Computed values

Cu2PbS2Te [Imm2, #44]; DFT-r2SCAN (remark: doubtful: it relaxed to a cell whose proportions differ from the given one's by over 8%); volume per atom 23.6 Å^3/atom
C14H22CuN4 [P-1, #2]; rVV10; volume per atom 8.2 Å^3/atom [measured: volume = 8.91 Å³/atom (173 K, diffraction)]
L10 NiFe [P4/mmm, #123], +3% strain along the [100] axis, no transverse cell relaxation; MACE-MPA-0 (machine-learned potential) (remark: not the ground state); E_strained − E_unstrained 9.136 meV per atom; uniaxial stress (+ tensile, − compressive) 8.146 GPa
NpNi2Sn2 [I4/mmm, #139]; DFT-r2SCAN; total magnetic moment per atom 0.00 Bohr magnetons per atom